BaCaNb2B8 in Immm, no. 71 by DFT-r2SCAN (remark: without LO-TO splitting) -> top optical phonon 798 cm⁻¹
3R-silver indium oxide, uniaxially strained by +1.2% along [1-100] by DFT-PBEsol (remark: without LO-TO splitting) -> top optical phonon 599 cm⁻¹ [experimental value: unstrained AgInO2 (3-layer polytype, R-3m): highest zone-centre phonon 614 cm⁻¹ (powder, Raman)]
Rh3Al5 in Cmm2 by PET-MAD-S 1.6 (machine-learned potential) (remark: without LO-TO splitting) -> top optical phonon 423 cm⁻¹
BeHg2Zn2Te5 in R3m, no. 160 by PET-OMat-S (machine-learned potential) (remark: without LO-TO splitting) -> top optical phonon 460 cm⁻¹
InAlGa2O6 in Cm by MACE-MPA-0+D3(BJ) (machine-learned potential) (remark: without LO-TO splitting) -> top optical phonon 710 cm⁻¹
KIF2 in P6_3/mmc, no. 194 by WC (remark: without LO-TO splitting) -> top optical phonon 471 cm⁻¹
ZnCdO2 in P4/mmm, no. 123, ε = +3.6% along [001], all other strain components zero by DFT-r2SCAN (remark: without LO-TO splitting) -> top optical phonon 420 cm⁻¹
LaGe5 in Immm, no. 71, ε_biax = +2.25% in the (100) plane by PET-OMat-S (machine-learned potential) (remark: without LO-TO splitting) -> top optical phonon 199 cm⁻¹
hafnium disulfide in R-3m, no. 166, under 1 GPa pressure by r2SCAN+D3(BJ) (remark: without LO-TO splitting) -> top optical phonon 345 cm⁻¹ [experimental value: HfS2 (1T, P-3m1) at ambient pressure: highest zone-centre phonon 337.4 cm⁻¹ (single crystal, 300 K, Raman scattering)]
TiGe3O8 in C2/m, no. 12 by DFT-PBEsol (remark: without LO-TO splitting) -> top optical phonon 805 cm⁻¹
NaAg3HfS4 in P-43m by DFT-r2SCAN (remark: without LO-TO splitting) -> top optical phonon 368 cm⁻¹
TiMo2Si2C5 in R3m, no. 160, +2% biaxial strain in (0001), no Poisson relaxation by DFT-PBEsol (remark: without LO-TO splitting) -> top optical phonon 738 cm⁻¹